1. fluorosulfuric acid (P212121): r2SCAN+rVV10 shear modulus 10.1 GPa, elastic modulus (E) 24.4 GPa, Poisson ratio 0.21, density 2.34 g/cm3, inverse volume compressibility 12.5 GPa, universal anisotropy 1.3
2. Lu6Cu23 (Fm-3m): DFT-r2SCAN shear modulus 42.7 GPa, elastic modulus (E) 114 GPa, Poisson ratio 0.34, density 9.91 g/cm3, inverse volume compressibility 118 GPa, universal anisotropy 0.67
3. Bi2CuScS5 (Cmc21): DFT-r2SCAN shear modulus 20.8 GPa, elastic modulus (E) 49.4 GPa, Poisson ratio 0.19, density 5.52 g/cm3, inverse volume compressibility 21.2 GPa, universal anisotropy 1.8
4. Ca10Bi4O3 (I4/mmm): r2SCAN+rVV10 shear modulus 27.1 GPa, elastic modulus (E) 68.6 GPa, Poisson ratio 0.27, density 5.21 g/cm3, inverse volume compressibility 46.6 GPa, universal anisotropy 1.5
5. C21H13CdNO4 (P-1): r2SCAN+rVV10 shear modulus 8.3 GPa, elastic modulus (E) 22.0 GPa, Poisson ratio 0.33, density 1.86 g/cm3, inverse volume compressibility 16.9 GPa, universal anisotropy 4.4
6. SrVNiAs2 (I-4m2): DFT-r2SCAN shear modulus 32.2 GPa, elastic modulus (E) 83.8 GPa, Poisson ratio 0.30, density 5.83 g/cm3, inverse volume compressibility 69.1 GPa, universal anisotropy 0.69
7. Ti5NbIr6 (Immm): DFT-r2SCAN shear modulus 99.1 GPa, elastic modulus (E) 263 GPa, Poisson ratio 0.32, density 13.7 g/cm3, inverse volume compressibility 250 GPa, universal anisotropy 0.08
8. CaFe2O4-type strontium yttrium oxide: DFT-r2SCAN shear modulus 68.5 GPa, elastic modulus (E) 173 GPa, Poisson ratio 0.26, density 5.35 g/cm3, inverse volume compressibility 118 GPa, universal anisotropy 0.19; vs experimental value: shear modulus = 64 GPa (polycrystal, 99% dense, ultrasonic pulse-echo), Young's modulus = 162 GPa (CaFe2O4 type, orthorhombic, ceramic, 298 K, about 99% dense, ultrasonic pulse-echo), density = 5.28 g/cm³ (ceramic, 298 K, bulk density of sintered sample, 98.8% dense)